Simulation summary

With DFT (PBEsol), we obtain for the tantalum iridium silicide TaIrSi<sub>2</sub> (Pmc2<sub>1</sub>) an E<sub>f</sub> of -0.35 eV per atom.

Calculations on the lanthanum bismuth iron oxide LaBiFe<sub>2</sub>O<sub>6</sub> (R3) ((0001)-plane biaxial strain: -1%) with DFT-LDA yield a maximum local spin moment of 3.845 Bohr magnetons.

Calculations on W<sub>2</sub>V<sub>2</sub>S<sub>5</sub>Te<sub>3</sub> (Cm) ((100) biaxial strain, ε<sub>∥</sub> = +2.4%, ε<sub>⊥</sub> = 0) with rev-vdW-DF2 yield a density of states within about 0.4 eV of the Fermi energy of 0.429 states/eV per atom.

With DFT (PBEsol), we obtain for CaGa<sub>2</sub>GeO<sub>6</sub> (R-3) (at p = 3 GPa) a mean atomic volume of 11.7 Å³ per atom.

With DFT (PBEsol), we obtain for ScSi<sub>2</sub>TaO<sub>8</sub> (I-4m2) ((110)-plane biaxial strain: +0.75%) a static k value of 13.8.

Calculations on sodium indium tungstate (NaInW<sub>2</sub>O<sub>8</sub>) (P2/c) (ordered P2/c structure with 100% unlike-atom pairs) with MACE-MPA-0 (machine-learned potential) yield a mean atomic volume of 12.8 Å³ per atom. Measurements on NaInW2O8 (P2/c) find a volume of 12.27 Å³/atom (diffraction).

Calculations on SnO2 (C2/m) with DFT (PBE) yield a mass density of 5.734 g cm⁻³, a ⟨d<sub>NN</sub>⟩ of 2.015 Å, an a-axis lattice constant of 13.22 Å, a unit cell dimension b of 4.024 Å, a c-axis lattice parameter of 6.877 Å and a β (conventional cell) of 107.4 degrees. Experimentally, SnO2 (rutile, P42/mnm) has a density of 6.85 g/cm³.

Calculations on NiPt intermetallic (P3m1) (antiferromagnetic order between adjacent (11-20) planes) with DFT (PBE) yield a maximum local spin moment of 0.605 Bohr magnetons and a relative energy E<sub>rel</sub> (FM-initialized state taken as zero) of 58.67 meV per Ni atom. As measured, Ni0.5Pt0.5 (alloy, Fm-3m) has an ordered moment of 0.28 μB (for Ni, magnetic diffuse neutron scattering).

With r2SCAN+SOC, we obtain for BaPbHf2O6 (P4/mmm) (-2.4% biaxial strain in the (001) plane, other dimensions held) an effective mass of electrons of 0.93 m0.

Calculations on Mg<sub>2</sub>ZnHgSTe<sub>3</sub> (Pmm2) ((001) biaxial strain, ε<sub>∥</sub> = +1%, ε<sub>⊥</sub> = 0) with r2SCAN meta-GGA yield an effective mass of electrons of 0.14 m0.

With rev-vdW-DF2, we obtain for the bismuth ruthenium iron oxide Bi<sub>2</sub>RuFeO<sub>6</sub> (Pmm2) (remark: doubtful) a mean atomic volume of 13.4 Å³ per atom.

With DFT (PBEsol), we obtain for the titanium gallium arsenide Ti<sub>6</sub>GaAs (P-6m2) ((0001)-plane biaxial strain: -1%) a density of states within about 0.2 eV of the Fermi energy of 0.899 states/eV per atom, an energy difference ΔE with respect to the unstrained lattice of 3.275 meV/atom and a mean in-plane stress σ<sub>∥</sub> (positive = tensile) of -2.667 GPa.